DFT results

Q: What does r²SCAN give for C1 Hf2 N3 Ti2 (P3m1, no. 156)?
A: The electrical resistivity at 300 K is 32 uOhm cm.

Task: estimate the r2SCAN+D3(BJ)-ATM result for Ge1 O3 Zn1 (Amm2, no. 38) (+0.8% strain applied along the [010] axis).
Answer: strain energy Es 0.588 meV atom⁻¹ and longitudinal stress in uniaxial tension (+) or compression (−) 1.681 GPa

Task: estimate the r2SCAN+rVV10 result for La3FeSb (P4mm).
Answer: theoretical band gap 0.0 eV

Task: estimate the r²SCAN result for Ir2Hg5 (C2/m) (remark: without LO-TO splitting).
Answer: ω_max(Γ) 173 cm^-1

Task: estimate the PBEsol result for Al4 As4 Ga4 P3 Sb1 (Pm, no. 6).
Answer: atomic volume 22 Å³/atom

Q: What does PBEsol give for Ge2 S2 Se1 Sn1 (P3m1, no. 156)?
A: The bulk elastic modulus is 49 GPa.

Task: estimate the MACE-MPA-0 (machine-learned potential) result for Al3 Cu2 Hf1 Ni1 Ti2 (Amm2, no. 38).
Answer: atomic volume 15 Å³/atom

Task: estimate the SevenNet-0 (machine-learned potential) result for WRu2Ni (I4/mmm).
Answer: atomic volume 14 Å³/atom

Q: What does PBEsol give for Ag1 Al3 Cu1 Ni1 Zr3 (P6̄, no. 174)?
A: The elastic stiffness constant C33 is 176.1 GPa, the elastic stiffness constant C44 is 101.4 GPa, the Hill-averaged Poisson ratio is 0.289, the polycrystalline P-wave velocity is 5.855 km s⁻¹, the isotropic aggregate VS is 3.190 km s⁻¹ and the Debye temperature ΘD from the average sound velocity is 414.6 K.

Q: What does optB86b-vdW give for FeB-type TiSi (Pnma) (+1% biaxial strain in the (001) plane, other dimensions held)?
A: The D(E) averaged from about 0.2 eV below to about 0.2 eV above EF is 0.315 states/eV per atom, the strain energy Es is 3.173 meV atom⁻¹ and the mean in-plane stress σ∥ (positive = tensile) is 3.443 GPa.

Task: estimate the HSE06 result for Nb1 Pd8 Pt2 Ta1 (C2/m, no. 12) (+1.5% strain applied along the [100] axis).
Answer: theoretical band gap 0.0 eV

Task: estimate the PBEsol result for Ag2CdGeS2Te2 (Fmm2).
Answer: Debye temperature ΘD from the average sound velocity 178.0 K

Task: estimate the MS-PBEl result for γ''-NbNi3 (I4/mmm).
Answer: theoretical band gap 0.0 eV

Task: estimate the r²SCAN result for Se3 Sr2 (I4₁md, no. 109).
Answer: density ρ 4.811 g/cc, avg. NN distance rNN 2.811 Å, a-axis length 5.965 Å, lattice parameter c 15.99 Å and average Sr-site bond length (first coordination sphere) 3.379 Å

Q: What does GW (G0W0 from r2SCAN) give for Mg1 O5 Zn4 (I4/mmm, no. 139) (under biaxial strain of +1.5% in the (100) plane, other dimensions fixed)?
A: The theoretical lowest direct band-gap energy E_dir is 3.796 eV.
In experiments on Zn0.8Mg0.2O (alloy, Fm-3m), the smallest direct gap is 4.73 eV (film, abstract says band gap).

Task: estimate the PBEsol result for As1 In5 Sb4 (I4̄m2, no. 119).
Answer: Voigt–Reuss–Hill shear modulus 21.06 GPa, Young's modulus (Voigt–Reuss–Hill average) 54.61 GPa, elastic stiffness constant C11 77.09 GPa, elastic stiffness constant C12 22.62 GPa, elastic stiffness constant C13 35.26 GPa and elastic stiffness constant C33 62.19 GPa

Q: What does PBEsol give for Ge6SiO8 (F-43m) (on the lattice of Sn6SiO8)?
A: The theoretical band gap is 2.7 eV.

Task: estimate the r²SCAN result for δ′-NbN (P6₃/mmc, no. 194).
Answer: D(E) averaged from about 0.2 eV below to about 0.2 eV above EF 0.180 states/eV per atom, ⟨vF⟩ 4.567 10⁵ m/s, Voigt–Reuss–Hill shear modulus 214.3 GPa, Young's modulus (Voigt–Reuss–Hill average) 529.8 GPa, elastic stiffness constant C11 621.6 GPa and elastic stiffness constant C12 222.2 GPa
Experimentally, NbN (hexagonal epsilon-NbN, P63/mmc) has a shear modulus of 200.5 GPa (ceramic, 300 K, ultrasonic interferometry). Experimentally, NbN (ε, hexagonal, P63/mmc) has a Young's modulus of 480 GPa.

Task: estimate the HSE06 result for SrSiO3 (Pm-3m) (+3% uniaxial strain along [110]).
Answer: theoretical band gap 4.3 eV

Q: What does r2SCANh give for KCdCl2Br (P4/mmm)?
A: The theoretical lowest direct band-gap energy E_dir is 3.509 eV.

Task: estimate the EAM (force field) result for CoPd (P4/mmm).
Answer: highest Γ-point phonon frequency of the simulation cell 262.3 cm^-1

Task: estimate the EAM (force field) result for CoCuPd8 (Cmmm) (at 6 GPa) (remark: without LO-TO splitting).
Answer: ω_max(Γ) 249 cm^-1

Q: What does mBJ give for Al1 Ga1 In2 Sb4 (P4̄m2, no. 115)?
A: The hole effective mass mh* harmonically averaged over directions is 0.121 m₀.

Q: What does LDA give for Co1 Mo3 Rh2 (P6̄m2, no. 187) (4 GPa)?
A: The total magnetic moment per atom is 0.1 μ_B/atom.